VAu₄ (space group C2/m, monoclinic), biaxial ε_∥ = +3%, (100) plane by PBEsol+SOC => near-Fermi-level density of states (DOS, window half-width ≈ 0.4 eV) 0.800 states/eV per atom, largest atomic spin magnetic moment 2.068 Bohr magnetons, magnitude of the largest atomic orbital magnetic moment 0.084 Bohr magnetons; vs expt.: unstrained VAu4 (I4/m): ordered moment = 1 μB (for V, pulsed-field magnetization)
VCrIr10 (space group Imm2) by DFT-r2SCAN => near-Fermi-level density of states (DOS, window half-width ≈ 0.4 eV) 0.854 states/eV per atom
VMoRh₁₀ (space group Imm2, orthorhombic) by DFT-r2SCAN => near-Fermi-level density of states (DOS, window half-width ≈ 0.4 eV) 1.035 states/eV per atom
HfMoZr₄N₆ (space group Pm, monoclinic), +2.4% uniaxial deformation along [001] by optB88-vdW => near-Fermi-level density of states (DOS, window half-width ≈ 0.4 eV) 0.334 states/eV per atom
Al₃B₅N₅Sb₃ (space group P3m1, trigonal) by rev-vdW-DF2 => near-Fermi-level density of states (DOS, window half-width ≈ 0.4 eV) 0.358 states/eV per atom
RuAg₇ (space group I4/mmm, tetragonal) by HISS => near-Fermi-level density of states (DOS, window half-width ≈ 0.4 eV) 0.256 states/eV per atom, largest atomic spin magnetic moment 1.995 Bohr magnetons
TaNbS₄ (space group P3̄m1, trigonal), biaxial ε_∥ = -2%, (0001) plane by SCAN+rVV10 => near-Fermi-level density of states (DOS, window half-width ≈ 0.4 eV) 0.625 states/eV per atom
AuNiCo₆In₄ (space group P3m1, trigonal), cell parameters taken from AuAgCo₆In₄ by DFT-PBEsol => near-Fermi-level density of states (DOS, window half-width ≈ 0.4 eV) 1.203 states/eV per atom, spin polarisation in the vicinity of the Fermi level -61.15 %, largest atomic spin magnetic moment 1.828 Bohr magnetons
TiPdGe (space group Pnma) by TPSS => near-Fermi-level density of states (DOS, window half-width ≈ 0.4 eV) 0.474 states/eV per atom
Ti₆NbAl₅ (space group P2/m, monoclinic), +3% shear, axes [100] and [010] by TM => near-Fermi-level density of states (DOS, window half-width ≈ 0.4 eV) 0.827 states/eV per atom
W₃NbSe₈ (space group P6̄m2, hexagonal) by LDA+SOC => near-Fermi-level density of states (DOS, window half-width ≈ 0.4 eV) 0.251 states/eV per atom
Ti₆Co₅Ir (space group Immm, orthorhombic) by DFT-HSE06 => near-Fermi-level density of states (DOS, window half-width ≈ 0.4 eV) 0.385 states/eV per atom, spin polarisation in the vicinity of the Fermi level 58.92 %, largest atomic spin magnetic moment 1.786 Bohr magnetons
C₄H₂N₂Te₄ (space group P2₁/c, monoclinic), pressure: 4.5 GPa by DFT (LDA) => near-Fermi-level density of states (DOS, window half-width ≈ 0.4 eV) 0.292 states/eV per atom
Al₄NP₂Sb (space group Amm2, orthorhombic), Pm site ordering, fraction of unlike pairs = 62% by DFT-PBEsol => near-Fermi-level density of states (DOS, window half-width ≈ 0.4 eV) 0.180 states/eV per atom, total energy with respect to the Pm configuration with 46% unlike-atom pairs 29.17 meV atom⁻¹
La2Co2PbGe3Si2 (space group Iba2) by DFT-PBEsol => near-Fermi-level density of states (DOS, window half-width ≈ 0.4 eV) 0.383 states/eV per atom, energy difference ΔE with respect to the C2 ordered configuration -2.418 meV atom⁻¹
Sr₂Cr₃As₂O₂ (space group I4/mmm, tetragonal), spin polarization neglected by vdW-DF-cx => near-Fermi-level density of states (DOS, window half-width ≈ 0.4 eV) 1.008 states/eV per atom
Ni5Ge (space group Cmme), spins ferromagnetic by DFT-r2SCAN => near-Fermi-level density of states (DOS, window half-width ≈ 0.4 eV) 1.031 states/eV per atom, spin polarisation in the vicinity of the Fermi level -49.28 %, largest atomic spin magnetic moment 0.545 Bohr magnetons
Ru₂In₃Pb (space group Fmmm, orthorhombic) by DFT-r2SCAN => near-Fermi-level density of states (DOS, window half-width ≈ 0.4 eV) 0.529 states/eV per atom
Mn₂Ru₅RhGa₄ (space group Cm, monoclinic), biaxial ε_∥ = +1%, (010) plane by DFT-r2SCAN (remark: not the ground state) => near-Fermi-level density of states (DOS, window half-width ≈ 0.4 eV) 0.587 states/eV per atom, spin polarisation in the vicinity of the Fermi level 33.99 %, largest atomic spin magnetic moment 3.478 Bohr magnetons, energy relative to the unstrained structure 2.882 meV atom⁻¹, average in-plane normal stress (+ tensile, − compressive) 3.390 GPa
La₈Pd₂Ag (space group C2/m, monoclinic) by DFT-PBEsol => near-Fermi-level density of states (DOS, window half-width ≈ 0.4 eV) 1.061 states/eV per atom
NbMn2Ga (space group Fm-3m), spins alternating (001) planes by HSE12 => near-Fermi-level density of states (DOS, window half-width ≈ 0.4 eV) 0.323 states/eV per atom, spin polarisation in the vicinity of the Fermi level -20.29 %, largest atomic spin magnetic moment 4.304 Bohr magnetons
Ag₁₂Sn₃Au (space group Fmm2, orthorhombic) by DFT-HSE06 (remark: doubtful: the average over energy may be far from the value at the Fermi level itself, and can even change the other way) => near-Fermi-level density of states (DOS, window half-width ≈ 0.4 eV) 0.253 states/eV per atom
Co₉ZnGa₂ (space group P4/mmm, tetragonal) by DFT-PBEsol => near-Fermi-level density of states (DOS, window half-width ≈ 0.4 eV) 1.431 states/eV per atom, spin polarisation in the vicinity of the Fermi level -75.23 %, largest atomic spin magnetic moment 1.574 Bohr magnetons
Co4Zn (space group I4/m), spins 120° spiral by rVV10 => near-Fermi-level density of states (DOS, window half-width ≈ 0.4 eV) 2.051 states/eV per atom, largest atomic spin magnetic moment 0.785 Bohr magnetons, relative energy vs. the run started with all spins parallel 155.5 meV per Co atom